DFT results

Calculations on Pb substituting for Sn (next to 4 S and 2 Se) in a sheet of HfSn2S3Se3 (25% Pb) with DFT-HSE06 yield an ionisation energy of 6.65 eV. Calculations on the (010) face of ordered In<sub>0.25</sub>Al<sub>0.75</sub>As<sub>0.75</sub>Sb<sub>0.25</sub> [Cm] (10.4 Å slab) with DFT-PBEsol yield a surface energy of 0.66 J/m2. Calculations on ordered BaY<sub>2</sub>Se<sub>1.5</sub>S<sub>1.5</sub> [C2/m] with WC (remark: doubtful: it includes the strain energy of another functional's geometry) yield a formation enthalpy of -2.13 eV/atom. Calculations on the (110) face of Ca<sub>2</sub>AuGa [P4/mmm] (5.0 Å slab) with mBEEF (remark: doubtful: it includes the strain energy of another functional's geometry) yield a surface energy of 0.62 J/m2. Calculations on the (110) face of Sr<sub>2</sub>AuSb [Fm-3m] (13.7 Å slab) with PET-OMat-S (machine-learned potential) yield a surface energy of 0.48 J/m2. With AM05, we obtain for Hg substituting for Ga in Hf2GaAs3 [P-4m2] (1 in 8) (remark: doubtful: it includes the strain energy of another functional's geometry) a substitution energy E<sub>sub</sub> of 1.18 eV. Calculations on niobium incorporated on the tantalum sublattice (Nb<sub>Ta</sub>) in TaWMoCo<sub>9</sub> [R3m] (1 in every 4 substituted) with r2SCAN+SOC (remark: doubtful: it includes the strain energy of another functional's geometry) yield a substitution energy E<sub>sub</sub> of 0.26 eV. Calculations on the (11-20) face of BaSrCuGe [R3m] (8.6 Å slab) with DFT-r2SCAN yield a work function Φ of 2.58 eV. Calculations on a Cd-on-Ge substitution in kesterite ZnCu2GeS4 [I-4, No. 82] (sublattice concentration 1/4) with AM05 (remark: doubtful: the moment doesn't fit the electron count, so bands are partly filled on this k-mesh) yield a calculated largest gap near E<sub>F</sub> of 0.602 eV and a calculated occupied-unoccupied gap of 0.000 eV. When undoped ZnCu2GeS4 (I-4) is measured, the band gap is 2.25 eV (single crystal, spectroscopic ellipsometry at room temperature). With DFT-HSE06, we obtain for the (110) face of W<sub>5</sub>Mo<sub>4</sub> [I4/mmm] (13.3 Å slab) a calculated bandgap of 0.00 eV. With N12, we obtain for HfNb2AlC2 [P63/mmc] a mean density of states in a window of roughly ±0.4 eV centred on E<sub>F</sub> of 0.323 states/eV per atom. Calculations on a sheet of TiCl<sub>2</sub> [Fmm2] (number of layers: 1) with HSE06+BSE yield an electron–hole binding energy of the lowest direct excitonic state of 0.773 eV and an energy of the first bright exciton of 1.050 eV. Calculations on the (100) face of Cs<sub>2</sub>MgI<sub>4</sub> [I4/mmm] (5.8 Å slab) with PBEsol+D3 yield an ionisation energy of 5.14 eV. Calculations on the (010) face of SiC [Amm2] (12.6 Å slab) with r2SCAN+rVV10 yield a calculated bandgap of 0.00 eV. As measured, bulk SiC (4H, P63mc) has a band gap of 3.25 eV (indirect). Calculations on Pd<sub>3</sub>B [P6<sub>3</sub>22] with LAK (remark: doubtful: it includes the strain energy of another functional's geometry) yield a formation enthalpy of -0.20 eV/atom. With HSE06+D3(BJ), we obtain for gold incorporated on the antimony sublattice (Au<sub>Sb</sub>) in rhombohedral Sb<sub>2</sub>Te<sub>3</sub> (1 in every 14 substituted) (remark: doubtful: the k-mesh, or the interpolation on it, may be too coarse) a calculated largest gap near E<sub>F</sub> of 0.303 eV. Experimentally, undoped Sb2Te3 (R-3m) has a band gap of 0.28 eV. Calculations on a neutral Al-on-Nb antisite (site 3 of 3) in Nb3CrAl2C2 [P3m1] (32-atom cell, from the pure elements) with PET-MAD-S 1.6 (machine-learned potential) yield a ΔE<sub>f</sub> of 1.55 eV. Calculations on a neutral silver vacancy (V<sub>Ag</sub>) in Pd<sub>2</sub>AgZn [P4/mmm] (cell size N<sub>atoms</sub> = 32) with LDA (VWN) yield a mean density of states in a window of roughly ±0.4 eV centred on E<sub>F</sub> of 0.274 states/eV per atom. Calculations on Hf substituting for Zr (8-fold site) in Co2Zr3Si4 [C2/m] (11.1% Hf) with DFT-PBEsol yield a mean density of states in a window of roughly ±0.4 eV centred on E<sub>F</sub> of 0.603 states/eV per atom. With DFT-r2SCAN, we obtain for SrVCoP<sub>2</sub> [I-4m2] a magnetization M of 0.41 μB/atom. Calculations on the (001) surface of Ba2Mg2ScBi4 [C2/m] (14.4 Å film) with DFT-PBEsol yield a work function Φ of 2.41 eV. Calculations on the (010) face of CaMg<sub>5</sub>Se<sub>6</sub> [C2/m] (17.6 Å slab) with DFT (LDA) yield a CBM depth below vacuum of 4.21 eV. Calculations on a neutral selenium vacancy (V<sub>Se</sub>) in YInSe<sub>3</sub> [R3c] (30-site supercell, all Δμ = 0 relative to the elemental phases) with DFT-PBEsol yield a ΔE<sub>f</sub> of 2.06 eV. Calculations on the (110) face of Zr<sub>3</sub>FeN [Cmcm] (6.2 Å slab) with r2SCAN+rVV10 yield a surface energy of 2.29 J/m2.